Task: estimate the HSE result for Zn₃CdSeTe₃ (space group Cm).
Answer: average volume per atom 28.9 Å^3/atom

Q: What does HSE give for wolframite-type scandium tantalate?
A: The average volume per atom is 11.6 Å^3/atom.

Task: estimate the r²SCAN result for SnPd₃ (space group I4/mmm).
Answer: average volume per atom 16.0 Å^3/atom
As measured, SnPd3 (Pm-3m) has a volume of 15.71 Å³/atom (diffraction).

Q: What does r²SCAN give for Zr₄Mg₃ (space group I4/mmm)?
A: The average volume per atom is 23.1 Å^3/atom.

Q: What does r²SCAN give for HgCu₂GeS₂Se₂ (space group P1)?
A: The average volume per atom is 21.5 Å^3/atom.

Q: What does GGA-PBEsol give for Au₂Ta₃ (space group I4/mmm)?
A: The average volume per atom is 17.2 Å^3/atom.

Task: estimate the r²SCAN result for Zn4SSe3 (space group Cm).
Answer: average volume per atom 21.9 Å^3/atom

Task: estimate the r²SCAN result for Ti₃Sb (space group I4/mcm).
Answer: average volume per atom 18.2 Å^3/atom
As measured, Ti3Sb (Pm-3n) has a volume of 17.76 Å³/atom (diffraction).

Q: What does r2SCAN+SOC give for Pd₂YGe₂ (space group I4/mmm)?
A: The average volume per atom is 18.2 Å^3/atom.

Q: What does PET-OMat-S (machine-learned potential) give for CoFe₅Mn₂ (space group R3m)?
A: The average volume per atom is 10.4 Å^3/atom.

Task: estimate the GGA-PBEsol result for Hf₂Ge (space group I4/mcm).
Answer: average volume per atom 18.7 Å^3/atom

Task: estimate the SevenNet-0 (machine-learned potential) result for Co₃Ti₂Ge (space group P6₃/mmc).
Answer: average volume per atom 12.9 Å^3/atom